When Ta2NbMo2C5 in I4/mmm, tetragonal is calculated with PET-MAD-S 1.6 (machine-learned potential), the mean atomic volume is 11 Å^3/atom.

We ran PBE+D3 on HgCd2S3 in P6_3mc, hexagonal and found that its mean atomic volume is 25 Å^3/atom.

When ordered CdS0.5Se0.5 in P3m1, trigonal is calculated with PBE+SOC, the mean atomic volume is 28 Å^3/atom.

When breithauptite (NiSb) (-1.5% biaxial strain in the (0001) plane) is calculated with PET-OMat-S (machine-learned potential), the mean atomic volume is 17 Å^3/atom. As measured, unstrained NiSb (P63/mmc) has a volume of 17.22 Å³/atom (diffraction).

When PbSn4Se5 in I4/mmm, tetragonal (+0.75% uniaxial strain along [100]) is calculated with DFT-PBEsol, the mean atomic volume is 27 Å^3/atom.

We ran LAK on WRuIrCo in Pmmm, orthorhombic and found that its mean atomic volume is 14 Å^3/atom.

We ran PET-OMat-S (machine-learned potential) on Fe2Sb in P4/nmm, tetragonal and found that its mean atomic volume is 16 Å^3/atom.

We ran GFN1-xTB (tight binding) on ordered AlP0.4As0.6 in R3m, rhombohedral and found that its mean atomic volume is 21 Å^3/atom.

When GaBSb2 in P-6m2 is calculated with DFT (LDA), the mean atomic volume is 21 Å^3/atom.

When epsilon-FeSi-type NiSi is calculated with PET-OMat-S (machine-learned potential), the mean atomic volume is 11 Å^3/atom. In experiments on NiSi (Pnma), the volume is 12.09 Å³/atom (diffraction).

We ran PBE+D3 on ordered In0.5Ga0.5P in P3m1, trigonal (+1.6% biaxial strain in the (0001) plane) and found that its mean atomic volume is 24 Å^3/atom.

When tetragonal perovskite SrRuO3 in I4/mcm, tetragonal is calculated with DFT-PBEsol, the mean atomic volume is 12 Å^3/atom. In the lab, SrRuO3 (Pnma) shows a volume of 12.08 Å³/atom (diffraction).